Simulation summary

| Crystal | Space group | Functional | Volume [Å³/atom] | measured |
|---|---|---|---|---|
| RbBeScS3 | Cmcm | r2SCAN | 22.4 | - |
| ordered YIn0.75Ga0.25 | Pmm2, no. 25 | r2SCAN | 27.2 | - |
| manganese tin sulfide Mn2SnS6 | C2/m, no. 12 | r2SCAN+rVV10 | 19.9 | - |
| rubidium cerium gold sulfide RbCeAuS3 | Cmcm, no. 63 | r2SCAN+rVV10 | 25.7 | - |
| rubidium strontium lanthanum bromide RbSr2LaBr8 | P2/m, no. 10 | r2SCAN+rVV10 | 38.6 | - |
| La2Zn3GaAl4 intermetallic | P-4m2, no. 115 | r2SCAN | 20.0 | - |
| manganese indium aluminum sulfide MnInAlS4 | I-4, no. 82 | r2SCAN | 23.2 | - |
| CrTa2O5N | Pc, no. 7 | r2SCAN+U | 11.3 | - |
| Pr8CoGa3 intermetallic | P6_3mc, no. 186 | r2SCAN | 28.5 | - |
| potassium thallium indium bromide K2TlInBr4 | P2/m, no. 10 | r2SCAN+rVV10 | 35.5 | - |
| vanadium molybdenum manganese boride V2MoMnB4 | Pmm2, no. 25 | r2SCAN | 9.2 | - |
| Sc6Ni2Al intermetallic | Immm, no. 71 | r2SCAN | 19.8 | - |
| NbVPd4 intermetallic | C2/m, no. 12 | r2SCAN | 15.1 | - |
| LaPuNIBr2 | C2/m, no. 12 | r2SCAN+rVV10 | 29.0 | - |
| VMnFeAl | F-43m | r2SCAN | 13.3 | - |
| Li2PdTeO6 | R3, no. 146 | r2SCAN | 10.8 | - |
| La3RhIn3Sn2 intermetallic | P-62m, no. 189 | r2SCAN | 26.9 | - |
| EuPdPb2 intermetallic | Cmcm, no. 63 | r2SCAN | 26.0 | - |
| cobalt metagermanate | R-3, no. 148 | r2SCAN+U | 9.9 | CoGeO3 (C2/c): volume 11.11 Å³/atom (diffraction) |
| Sc2GaS | Cmcm | r2SCAN | 18.7 | - |
| Cu6Zn8Al intermetallic | R-3, no. 148 | r2SCAN | 14.2 | - |
| CaPbGeO5 | C2/c, no. 15 | r2SCAN | 13.6 | - |
| MgVO(PO4) | P-1, no. 2 | r2SCAN+U | 11.2 | - |
| V6ZnGa2 | P-1 | r2SCAN | 13.9 | - |